Computed values

hexagonal Laves phase zirconium dialuminide
functional: MACE-MPA-0 (a learned potential that was trained on PBE), at its own relaxed structure and not DFT's
volume per atom: 17.7 Å³/atom

dolomite CaMg(CO3)2 (space group R-3)
functional: r2SCAN+D3
calculated VBM–CBM gap: 5.89 eV

Tm2ZnS4 (space group Pnma)
functional: HSE06+D3
a: 13.130 Å
unit cell dimension b: 7.657 Å
c: 6.211 Å
measured: a = 13.308, b = 7.769, c = 6.285 Å (diffraction, on the paper's own axes)

antifluorite magnesium plumbide
functional: vdW-DF3-opt2
rigidity modulus μ of the isotropic aggregate: 24.1 GPa
Young's modulus (isotropic average): 59.3 GPa
polycrystalline Poisson's ratio ν: 0.229
elastic tensor component C$_{11}$: 62.8 GPa
elastic tensor component C$_{12}$: 23.3 GPa
elastic tensor component C$_{13}$: 23.3 GPa
measured: shear modulus 28.3 GPa, Young's modulus 68.2 GPa, Poisson's ratio 0.21, C11 71.7 GPa, C12 22.1 GPa